DFT results

zinc selenide (space group R3m)
functional: SevenNet-l3i5+D3(BJ) (machine-learned potential)
volume: 23 A^3/atom
experiment: ZnSe (F-43m): volume = 22.76 Å³/atom (diffraction)